Computed values

Ni2AsSb (P-6m2) (-1.5% uniaxial strain along [11-20]) was studied in MACE-MPA-0 (machine-learned potential), where its volume equals 16 Å³ per atom.
TiNbO4 (I-4m2) (biaxially strained by +1.2% in the (001) plane) was studied in CHGNet 0.3.0 (machine-learned potential), where its energy relative to the unstrained cell equals 2.077 meV/atom and its mean in-plane stress, positive in tension equals 2.246 GPa.
In the lab, ZrN (Fm-3m) shows a volume of 11.99 Å³/atom (diffraction). Within PET-MAD-S 1.6 (machine-learned potential), zirconium(III) nitride (P63/mmc) is found to have a volume of 12 Å³ per atom.
SrMg2N2 (P4mm) (uniaxial ε_[100] = -1.5%, ε_⊥ = 0) was studied in GGA-PBEsol (remark: without LO-TO splitting), where its highest zone-center phonon equals 642 cm⁻¹.